First-principles data

GaTaO4 [Cmmm], +1% strain applied along the [100] axis; QSGW; computed band gap: 4.65 eV [observed: unstrained GaTaO4 (P2/c): band gap = 4.61 eV (powder, diffuse reflectance)]
HgNO2 [P21/c], at 3 GPa; rVV10 (remark: without LO-TO splitting); ω_max(Γ): 1356 cm-1
Ac4N2O3 [C2/m]; TM; volume: 21.4 A^3/atom
ordered Sr0.25Ca0.75Se2 [P2]; PET-OMat-S (machine-learned potential); bulk modulus K: 35 GPa
InMgBi [F-43m], at 3 GPa; DFT-PBEsol; volume: 28.2 A^3/atom
W3Ru [Pm-3n]; DFT-PBEsol; volume: 15.3 A^3/atom
ordered Rb2S0.5Se0.5 [R-3m]; r²SCAN+rVV10; Hill shear modulus: 6.92 GPa; Young's modulus E in the Hill approximation: 18.34 GPa; Hill-averaged Poisson ratio: 0.326; isotropic aggregate VP: 2.930 km s⁻¹; transverse elastic wave velocity in the polycrystal: 1.489 km s⁻¹
TaNO [I41md], biaxially strained by -3% in the (001) plane; DFT-r2SCAN; strain energy: 27.12 meV per atom; mean in-plane stress (negative in compression): -10.30 GPa